Calculated properties

With r²SCAN, we obtain for zinc oxide in P3m1 a lowest optical phonon at the zone centre (negative if imaginary) of 56.54 cm⁻¹.
With Stillinger-Weber (force field), we obtain for Hg3Zn2STe4 in Cm (remark: without LO-TO splitting) a highest zone-center phonon frequency of 391 cm⁻¹.
With PBEsol, we obtain for AlB3Sb4 in R3m (remark: without LO-TO splitting) a highest zone-center phonon frequency of 589 cm⁻¹.
Experiment gives Bi2OS2 (P4/nmm) an optical gap of 0.99 eV (from a Tauc plot that assumes a direct transition, at an unstated temperature, by diffuse reflectance, on a powder). Calculations on Bi2OS2 in P4/nmm (+3% biaxial strain in the (001) plane, other dimensions held) with DSH+SOC yield a calculated band gap of 0.71 eV.